First-principles data

Cu2HgSnSSe3 (No. 8), -1.5% uniaxial strain along [001] | r²SCAN | a 8.211 Å | b-axis length 8.257 Å | lattice parameter c 6.875 Å | mass density 6.261 g/cm^3 | average nearest-neighbor distance 2.395 Å | shortest Sn–neighbor distance in the first coordination shell 2.462 Å
Cs2Cu2Cd2Se3S (No. 8), +2.25% uniaxial strain along [100] | M06-SX | calculated energy gap 3.1 eV
cubic perovskite TlNiF3 (No. 221) | r²SCAN+rVV10 (remark: not the ground state) | total magnetic moment per atom 0.4 μB per atom [measured: TlNiF3 (6H, P63/mmc): saturation moment per atom = 0.084 μB (77 K)]
TaRuFeAl (No. 216) | MACE-MPA-0 (machine-learned potential) (remark: without LO-TO splitting) | highest-frequency Γ mode without LO–TO splitting 313 cm-1
Co2V2O7 (C2/c) | WC | total magnetic moment per atom 0.5 μB per atom
Ir7Sn (No. 225) | PET-OMAD-S (machine-learned potential) | ΔH_f 0.0 eV per atom
LaTaN2O (No. 69), -1.5% uniaxial strain along [100] | HSE | calculated E_g^dir 1.655 eV | strain energy 3.571 meV atom⁻¹ | uniaxial stress (tension positive) -5.745 GPa [measured: unstrained LaTaN2O (alloy, Imma): band gap = 2.0 eV (optical measurement)]
Cu2SnTe3 (Cmc21), -2% biaxial strain in the (001) plane | MACE-MPA-0 (machine-learned potential) | strain energy 5.789 meV atom⁻¹ | mean in-plane stress σ_∥ (positive = tensile) -1.607 GPa